Simulation summary

We ran HSE06+D3 on HgInTeI (P3m1, No. 156) ((0001) biaxial strain, ε = -1.6%) and found that its strain normal to the (0001) plane is 1.366 %. We ran r²SCAN on Zr2Cu (I4/mmm) and found that its formation energy is -0.1 eV per atom. In the lab, it shows a formation enthalpy of -33 kJ/mol (by calorimetry).